Computed values

compound; space group; system; method; result; measured
Ba2CaWO6 (barium calcium tungsten oxide); I4/m; -; DFT (r2SCAN); volume 15 Å³ per atom; volume = 14.81 Å³/atom (diffraction)
L12 MnZn3; -; (100)-oriented surface; DFT (r2SCAN); surface energy 1.4 J/m²; -
GeIn2MgN4; I-42m; -; the RPA on formation and cohesion (on r²SCAN's orbitals); cohesive energy by the RPA 3.99 eV per atom; -
Ru5Si4Zn; R-3m; -; DFT (r2SCAN); magnetic moment 0.0 μB per atom; -
K3Mg2Cl7; I4/mmm; -; hybrid DFT (HSE06); calculated band gap 6.1 eV; -
C2LiMnO6; P-1; -; hybrid DFT (HSE06); magnetic moment 0.0 μB per atom; -
Sr2Ca2As2O; I4/mmm; -; diffusion Monte Carlo on cohesion (with LDA's fixed nodes); cohesive energy by diffusion Monte Carlo 4.19 eV per atom; -
Al2BeN4Si; I-4; -; DFT (r2SCAN); volume 9 Å³ per atom; -